Calculated properties

* Sr3Ga2N4 (C2/c): DFT-r2SCAN computed smallest direct band-gap energy E_g,dir 2.15 eV
* defect spinel Zn2Ti3O8: GW (G₀W₀@r2SCAN) computed smallest direct band-gap energy E_g,dir 4.75 eV, quasi-particle pole strength at the valence band top 0.75, renormalisation factor Z at the conduction-band minimum 0.76, computed electronic band gap E_g with SOC included 4.71 eV, computed smallest direct gap including spin–orbit coupling (SOC) 4.75 eV
* Na2Sn(BO3)2 (R-3): DFT-HSE06 computed smallest direct band-gap energy E_g,dir 5.84 eV, computed electronic band gap E_g with SOC included 5.29 eV, computed smallest direct gap including spin–orbit coupling (SOC) 5.84 eV
* spinel cadmium aluminum selenide: DFT-HSE06 computed smallest direct band-gap energy E_g,dir 2.44 eV, computed electronic band gap E_g with SOC included 2.30 eV; vs measured: CdAl2Se4 (I-4): band gap = 3.08 eV (13 K, optical energy gap)
* C8H4N2 (P21/c): DFT-HSE06 computed smallest direct band-gap energy E_g,dir 4.11 eV, computed electronic band gap E_g with SOC included 4.11 eV
* Ra2HfSe2S2 (I4/mmm): DFT-HSE06 computed smallest direct band-gap energy E_g,dir 1.49 eV, computed electronic band gap E_g with SOC included 1.34 eV, computed smallest direct gap including spin–orbit coupling (SOC) 1.34 eV
* Rb2NbSe3 (P-1): DFT-HSE06 computed smallest direct band-gap energy E_g,dir 2.04 eV, computed electronic band gap E_g with SOC included 1.89 eV
* K3Na3NiF8 (R-3m): DFT-HSE06 computed smallest direct band-gap energy E_g,dir 6.30 eV
* Fr3V3O8 (P-3m1): DFT-HSE06 computed smallest direct band-gap energy E_g,dir 2.65 eV, computed electronic band gap E_g with SOC included 2.59 eV
* Sr2AuP (Fm-3m): DFT-HSE06 computed smallest direct band-gap energy E_g,dir 1.33 eV, computed electronic band gap E_g with SOC included 0.84 eV, computed smallest direct gap including spin–orbit coupling (SOC) 0.96 eV
* Rb2BaP4O12 (I-4): DFT-r2SCAN computed smallest direct band-gap energy E_g,dir 6.36 eV
* BiPoI (P3m1): DFT-HSE06 computed smallest direct band-gap energy E_g,dir 1.14 eV, computed electronic band gap E_g with SOC included 0.00 eV
* KAcCr2O8 (P-3m1): DFT-HSE06 computed smallest direct band-gap energy E_g,dir 4.29 eV, computed electronic band gap E_g with SOC included 4.27 eV, computed smallest direct gap including spin–orbit coupling (SOC) 4.27 eV
* Rb4TlBr5 (I4/m): DFT-HSE06 computed smallest direct band-gap energy E_g,dir 4.65 eV, computed electronic band gap E_g with SOC included 4.20 eV, computed smallest direct gap including spin–orbit coupling (SOC) 4.20 eV
* LiLuCl4 (P2/c): DFT-HSE06 computed smallest direct band-gap energy E_g,dir 6.30 eV, computed electronic band gap E_g with SOC included 6.14 eV
* Cu4TiS4 (I-42m): DFT-HSE06 computed smallest direct band-gap energy E_g,dir 2.74 eV, computed electronic band gap E_g with SOC included 2.37 eV
* RbLuNiS3 (P21/m): r2SCAN+rVV10 computed smallest direct band-gap energy E_g,dir 0.26 eV
* C24H24MnN6O8S2 (P-1): DFT-HSE06 computed smallest direct band-gap energy E_g,dir 2.49 eV
* Li2EuGeS4 (I-42m): DFT-HSE06 computed smallest direct band-gap energy E_g,dir 2.19 eV
* Na3P4 (R-3c): DFT-HSE06 computed smallest direct band-gap energy E_g,dir 2.25 eV, computed electronic band gap E_g with SOC included 2.08 eV
* Li2Ni2PdO6 (C2/m): DFT-HSE06 computed smallest direct band-gap energy E_g,dir 2.33 eV
* C6H9Cl3N2O5Sn (P-1): DFT-HSE06 computed smallest direct band-gap energy E_g,dir 4.08 eV, computed electronic band gap E_g with SOC included 4.08 eV, computed smallest direct gap including spin–orbit coupling (SOC) 4.08 eV
* AgSbSe2 (C2/c): r2SCAN+rVV10 computed smallest direct band-gap energy E_g,dir 1.15 eV, computed electronic band gap E_g with SOC included 0.96 eV; vs measured: AgSbSe2 (Fm-3m): band gap = 0.58 eV (298 K)
* TlReOCl4 (C2/m): DFT-HSE06 computed smallest direct band-gap energy E_g,dir 1.05 eV